Computed values

Task: estimate the PBE+U result for LiFe2F7 (space group No. 15).
Answer: E_f -2.75 eV/atom

Task: estimate the DFT (r2SCAN) result for Na5N8 (space group No. 139).
Answer: E_f -0.11 eV/atom

Q: What does r²SCAN+rVV10 give for NiCoO3 (space group No. 148)?
A: The E_f is -1.26 eV/atom.

Task: estimate the DFT (r2SCAN) result for Ba2SbAs (space group P212121).
Answer: E_f -1.24 eV/atom

Q: What does r²SCAN+rVV10 give for RbTaReO6 (space group No. 8)?
A: The E_f is -2.40 eV/atom.

Q: What does r²SCAN+U give for LiMn2AsO6 (space group No. 146)?
A: The E_f is -1.77 eV/atom.

Q: What does DFT (r2SCAN) give for AuBe2 (space group Fd-3m)?
A: The E_f is -0.12 eV/atom.

Q: What does r²SCAN+rVV10 give for Na2CdSe2 (space group No. 72)?
A: The E_f is -1.03 eV/atom.

Q: What does r²SCAN+rVV10 give for Cs4Au6S5 (space group No. 157)?
A: The E_f is -0.74 eV/atom.

Task: estimate the DFT (r2SCAN) result for HfTi4Nb2Ga2 (space group No. 139).
Answer: E_f -0.24 eV/atom

Q: What does r²SCAN+rVV10 give for NaOsO3 (space group R-3)?
A: The E_f is -1.43 eV/atom.

Q: What does DFT (r2SCAN) give for MgBeO2 (space group I-42d)?
A: The E_f is -2.83 eV/atom.

Q: What does DFT-PBE give for Al3O3N (space group No. 166)?
A: The E_f is -2.47 eV/atom.

Q: What does DFT (r2SCAN) give for KAu2Zn2Ga (space group No. 65)?
A: The E_f is -0.21 eV/atom.

Task: estimate the DFT-PBE result for V2Fe4BeSi (space group No. 123).
Answer: E_f -0.44 eV/atom

Task: estimate the r²SCAN+rVV10 result for Cs2PtBr5 (space group No. 123).
Answer: E_f -1.26 eV/atom

Task: estimate the DFT-PBE result for Rb3Au3As2 (space group No. 166).
Answer: E_f -0.49 eV/atom

Q: What does DFT (r2SCAN) give for Li5CuS3 (space group No. 119)?
A: The E_f is -1.28 eV/atom.

Task: estimate the DFT (r2SCAN) result for LaOs3B2 (space group P6/mmm).
Answer: E_f -0.29 eV/atom

Q: What does r²SCAN+rVV10 give for TlRuF6 (space group R-3)?
A: The E_f is -2.10 eV/atom.

In the lab, Li2S (Fm-3m) shows a formation enthalpy of -440 kJ/mol, or -1.52 eV/atom (298 K, thermochemical tables).
Q: What does hybrid DFT (HSE06) give for lithium sulfide (Li2S) (space group No. 186)?
A: The E_f is -1.36 eV/atom.

Task: estimate the DFT (r2SCAN) result for Th2PaIr3Pd2 (space group No. 63).
Answer: E_f -0.97 eV/atom

Q: What does DFT-PBEsol give for ThTiAsH (space group No. 129)?
A: The E_f is -0.89 eV/atom.

Task: estimate the r²SCAN+U+rVV10 result for KNaMn2O4 (space group No. 12).
Answer: E_f -2.00 eV/atom